Formula & Space group & Functional & Remark & Net moment [μB/atom] & measured \\
\hline
Ca3ScAlSb4 & R3c & r²SCAN & - & 0.0 & - \\
Cu3MgGe2O8 & P43212 & r²SCAN+U & - & 0.0 & - \\
Li$_{2}$Mn$_{2}$CoRhSb$_{2}$ & P-4m2, #115 & r²SCAN & the magnetic order is undecided & 1.0 & - \\
Cs$_{9}$(CN)$_{2}$I$_{7}$ & P-3, #147 & r²SCAN & - & 0.0 & - \\
cadmium gallium oxide (CdGa$_{4}$O$_{4}$) & P2$_{1}$/c, #14 & r²SCAN & - & 0.0 & - \\
yttrium zirconium oxide (Y$_{4}$Zr$_{3}$O$_{12}$) & P-1, #2 & r²SCAN & - & 0.0 & - \\
platinum zirconium iridium sulfide (PtZrIrS$_{5}$) & C2/m, #12 & r²SCAN+rVV10 & - & 0.0 & - \\
L12 Ni$_{3}$Pd & - & r²SCAN & - & 0.7 & Ni0.75Pd0.25 (alloy, Fm-3m): saturation moment per atom 0.59 μB \\